With SevenNet-l3i5 (machine-learned potential), we obtain for ordered GaSb<sub>0.5</sub>As<sub>0.5</sub> [#156] ((1+1) SL) a mean atomic volume of 26.7 Å³ per atom.

With PBEsol, we obtain for Cd<sub>2</sub>K<sub>2</sub>TlRbO<sub>4</sub> [#99] ((2+2) SL) a mean atomic volume of 21.9 Å³ per atom.

With MACE-MPA-0 (machine-learned potential), we obtain for VCoSe<sub>3</sub> [#11] a mean atomic volume of 18.2 Å³ per atom.

With PET-OMat-S (machine-learned potential), we obtain for ordered TiSe<sub>0.5</sub>S<sub>0.5</sub> [#187] ((3+3) SL) a mean atomic volume of 16.1 Å³ per atom.

When Ni2B (I4/mcm) is measured, the volume is 8.82 Å³/atom (diffraction). Calculations on Ni<sub>2</sub>B (dinickel boride) [#194] with PBEsol yield a mean atomic volume of 9.0 Å³ per atom.

With HSE06, we obtain for Er2BiSe [R-3m] a mean atomic volume of 26.8 Å³ per atom.

Calculations on PtAuIn3 [P2/m] (1 + 1 superlattice) with r²SCAN yield a mean atomic volume of 21.3 Å³ per atom.

Calculations on CuBS2 [I-42d] with r²SCAN yield a mean atomic volume of 14.0 Å³ per atom.

Calculations on Pb<sub>2</sub>Cs<sub>2</sub>AsP [#160] ((2+2) SL) with PET-OMAD-S (machine-learned potential) yield a mean atomic volume of 35.4 Å³ per atom.

Calculations on 4H-germanium carbide [#186] with SCAN+rVV10 yield a mean atomic volume of 11.9 Å³ per atom.

Calculations on ordered Mo<sub>0.5</sub>W<sub>0.5</sub>B<sub>2</sub> [#166] ((2+2) SL) with PBEsol yield a mean atomic volume of 9.0 Å³ per atom.

With PET-MAD-S 1.6 (machine-learned potential), we obtain for AgGa3AsPSe2 [Pm] (2 + 2 superlattice) a mean atomic volume of 23.2 Å³ per atom.

With r²SCAN, we obtain for CuPdTe<sub>2</sub>Se<sub>2</sub> [#3] ((2+2) SL) a mean atomic volume of 22.0 Å³ per atom.

Calculations on Y4AgAuMg2 [P4/mmm] (1 + 1 superlattice) with PBEsol yield a mean atomic volume of 24.2 Å³ per atom.

Experiment gives TiS (P63/mmc) a volume of 15.18 Å³/atom (diffraction). Calculations on NiAs-type titanium monosulfide with HSE06 yield a mean atomic volume of 14.4 Å³ per atom.

With LDA, we obtain for PbSrH<sub>2</sub>O<sub>2</sub>ClBr [#156] ((2+2) SL) a mean atomic volume of 18.0 Å³ per atom.

With PBEsol, we obtain for Ni<sub>2</sub>Co<sub>2</sub>Mn<sub>2</sub>PtFe [#38] ((1+1) SL) a mean atomic volume of 11.4 Å³ per atom.

Calculations on AlCo<sub>4</sub>Mn<sub>2</sub>Ge [#123] ((1+1) SL) with WC yield a mean atomic volume of 11.3 Å³ per atom.

With r²SCAN, we obtain for Mo<sub>5</sub>Nb [#12] a mean atomic volume of 16.0 Å³ per atom.

With r²SCAN, we obtain for Y<sub>2</sub>SeSF<sub>2</sub> [#10] ((1+1) SL) a mean atomic volume of 20.3 Å³ per atom.

Calculations on Zn<sub>4</sub>Ba<sub>2</sub>Si<sub>3</sub>Ge [#38] with r²SCAN yield a mean atomic volume of 20.7 Å³ per atom.

Calculations on InFe<sub>2</sub>S<sub>2</sub> [#139] with SevenNet-0 (machine-learned potential) yield a mean atomic volume of 17.5 Å³ per atom.

With PBEsol, we obtain for TiZrHf<sub>2</sub>N<sub>2</sub> [#6] ((1+1) SL) a mean atomic volume of 14.7 Å³ per atom.

Calculations on Fe<sub>2</sub>Mn [#69] with PET-OMat-S (machine-learned potential) yield a mean atomic volume of 11.2 Å³ per atom.

Experiment gives SmOBr (P4/nmm) a volume of 20.50 Å³/atom (diffraction). With rev-vdW-DF2, we obtain for SmOBr [P4/nmm] a mean atomic volume of 20.0 Å³ per atom.

Calculations on NbZn2Tl [P4/mmm] with PBEsol yield a mean atomic volume of 16.8 Å³ per atom.

With HSE06, we obtain for Co<sub>2</sub>WNbTa<sub>2</sub>Ti<sub>2</sub> [#115] ((2+2) SL) a mean atomic volume of 15.0 Å³ per atom.

Calculations on TaNi4Zn [F-43m] with PBEsol yield a mean atomic volume of 11.9 Å³ per atom.

Calculations on Ni<sub>2</sub>Rh<sub>4</sub>Sc<sub>2</sub>BC [#123] ((1+1) SL) with PBEsol yield a mean atomic volume of 12.7 Å³ per atom.

Calculations on ordered Cd<sub>0.5</sub>Hg<sub>0.5</sub>Te [#123] ((1+1) SL) with PET-OMat-S (machine-learned potential) yield a mean atomic volume of 28.9 Å³ per atom.

Calculations on Cs2LaReN4 [I-4] with PBEsol yield a mean atomic volume of 22.5 Å³ per atom.

Calculations on MoNbAs<sub>2</sub> [#44] ((1+1) SL) with PBEsol yield a mean atomic volume of 16.5 Å³ per atom.